DFT results

Crystal  Space group  Case  Functional  Remark  Result  measured
nickel(II) oxide  Fm-3m  -  LDA  doubtful  mean atomic volume 8.3 Å³ per atom  volume 9.08 Å³/atom (diffraction)
Nd₂SbO₂  I4/mmm  (110)-plane biaxial strain: +2%  PBE  doubtful: the cell may not be fully relaxed  lattice constant a 3.984 angstrom; mass density 6.622 g/cm3; mean NN distance 2.574 angstrom; d_min(Nd–first shell) 2.314 angstrom; longest Nd–neighbour distance in the first coordination sphere 2.314 angstrom; (110) out-of-plane strain -1.131 %  unstrained Nd2SbO2 (I4/mmm): a = 3.965 Å (single crystal, 293 K, single-crystal X-ray diffraction)
Al₃NP₂  I-4m2  -  PBE  -  stiffness matrix element C33 130.9 GPa; stiffness matrix element C44 69.28 GPa; polycrystalline Poisson's ratio ν (Hill average) 0.270; calculated Vickers hardness (empirical relation) 8.507 GPa; longitudinal sound speed in the polycrystalline material 8.315 km/s; transverse wave speed c_T in a polycrystalline solid 4.665 km/s  -
lanthanum hexaboride  Pm-3m  +1.5% strain applied along the [001] axis  PET-OMat-S (machine-learned potential)  -  mean atomic volume 10.4 Å³ per atom  unstrained LaB6 (Pm-3m): volume 10.26 Å³/atom (diffraction)
LaPd₂As₂  I4/mmm  (001)-plane biaxial strain: +4.5%  TPSS  -  calculated band gap 0.00 eV  unstrained LaPd2As2 (ThCr2Si2 type, collapsed tetragonal, I4/mmm): band gap 0 eV (a metal, no gap)
Mg3SSe2  P3m1  -  PBE  without LO-TO splitting  highest-frequency Γ mode without LO–TO splitting 350 cm^-1  -
CoNiSi  Amm2  -  PBEsol  -  average DOS within approximately ±0.2 eV of the Fermi level 0.877 states/eV per atom; near-E_F spin polarization -27.19 %; highest spin moment of any atom 0.649 μ_B  -
WCo₂  P-3m1  constrained to the WMo₂ lattice  r2SCAN  -  calculated band gap 0.00 eV  -
TaWCN  R3m  constrained to the TaNbCN lattice  PBEsol  -  average DOS within approximately ±0.2 eV of the Fermi level 0.321 states/eV per atom; average v_F 6.605 10⁵ m/s  -
Ta2WCN2  Pm  -  PBE  -  mean atomic volume 11.4 Å³ per atom  -
In₂GaAlSe₆  R3  -  SevenNet-l3i5 (machine-learned potential)  -  bulk modulus B 60 GPa  -
IrPdNi2Si2Ge2  Pm  -1.5% biaxial strain in the (001) plane  PET-OMat-S (machine-learned potential)  -  mean atomic volume 14.2 Å³ per atom  -
VOCl3  P42/mnm  at 1.5 GPa  r²SCAN+D3(BJ)  -  mean atomic volume 18.9 Å³ per atom  -
BST50  P4/mmm  -  LDA  doubtful: the cells may differ in a second way, such as a distortion that only some of them made, so their differences needn't come from the stated change  calculated band gap 1.77 eV  BaSrTi2O6 (alloy, Pm-3m): band gap 3.46 eV (film, optical absorption edge)
SnC₃O₈  C2  -  PBEsol  doubtful  reciprocal of the direction-averaged inverse hole effective mass 3.530 m_0  -
wurtzite aluminum phosphide  P6₃mc  -  GFN1-xTB (tight binding)  without LO-TO splitting  highest-frequency Γ mode without LO–TO splitting 372 cm^-1  -
6R-calcium disilicide  R-3m  initial symmetry R-3m, configuration 2  PBEsol  -  enthalpy of formation -0.42 eV/atom  formation enthalpy -113.4 kJ/mol (6-layer polytype, powder, 298 K, Knudsen effusion mass spectrometry and microbalance)
Ag₄In₂SnSb  Pmm2  under 6 GPa  LDA  -  calculated band gap 0.00 eV  -
rutile tin dioxide  -  +1.5% biaxial strain parallel to (110), zero out-of-plane strain  r2SCAN  -  reciprocal of the direction-averaged inverse hole effective mass 1.468 m_0; energy relative to the unstrained structure 8.761 meV/atom; half-trace of the in-plane stress tensor (compression negative) 7.971 GPa  -
tetragonal hafnia  -  under 8 GPa  GW (G₀W₀@PBE)  -  calculated band gap 6.27 eV  HfO2 (phase not stated) at ambient pressure: band gap 5.5 eV (bulk)
CaTi₂O₄  Cmcm  +0.8% strain applied along the [010] axis  PBE  -  average DOS within approximately ±0.4 eV of the Fermi level 0.417 states/eV per atom; energy relative to the unstrained structure 0.438 meV/atom; uniaxial stress (tension positive) 1.724 GPa  -
Hf2CN  R-3m  -1% biaxial strain in the (0001) plane  PBEsol  -  calculated band gap 0.00 eV  -
Cd₂ZnTe₃  Cmc2₁  -  PBE0@PBE  -  calculated band gap 2.32 eV  -
tantalum iridium telluride  -  nanosheet  PBE  -  workfunction 4.39 eV  -